According to r2SCAN+rVV10, CsRb₂PaCl₈ (P2/m) has a mean atomic volume of 35.0 Å^3/atom. According to r2SCAN, zinc indate (ZnIn₂O₄) (Pnma) has a mean atomic volume of 12.9 Å^3/atom. According to r2SCAN, SrCa(OH)2Br2 (P3m1) has a mean atomic volume of 18.7 Å^3/atom. According to r2SCAN, Sc4Mg3In2 (P-3m1) has a mean atomic volume of 22.9 Å^3/atom. At the r2SCAN+U level, KNpPuBr₆ (P3̄1c) shows a mean atomic volume of 39.4 Å^3/atom. As measured, NaNdP4O12 (P21/c) has a volume of 12.98 Å³/atom (diffraction). At the r2SCAN level, NaNdP4O12 (P21/c) shows a mean atomic volume of 13.1 Å^3/atom. At the r2SCAN+U+rVV10 level, Ag₂PbNiCl₈ (P2/m) shows a mean atomic volume of 24.1 Å^3/atom. At the r2SCAN level, Sc₆Pd₅Sn (Cmmm) shows a mean atomic volume of 18.6 Å^3/atom. According to r2SCAN, Sc3PdPtIn3 (P-6) has a mean atomic volume of 20.3 Å^3/atom. At the r2SCAN level, SrNiSn₄ (Cmcm) shows a mean atomic volume of 24.6 Å^3/atom. According to r2SCAN+rVV10, K₂MnPo₂ (Ibam) has a mean atomic volume of 37.9 Å^3/atom. At the r2SCAN level, DyRhGe (Pnma) shows a mean atomic volume of 18.6 Å^3/atom. At the r2SCAN level, Mn₂SnS₄ (Fd3̄m) shows a mean atomic volume of 21.1 Å^3/atom. At the r2SCAN+U level, AcFe₂RhO₆(O₂) (P2/m) shows a mean atomic volume of 13.3 Å^3/atom. According to r2SCAN+rVV10, FrCuS (Cmcm) has a mean atomic volume of 34.0 Å^3/atom. According to r2SCAN, Ba2Ca2Ni3C5 (C2/m) has a mean atomic volume of 18.0 Å^3/atom.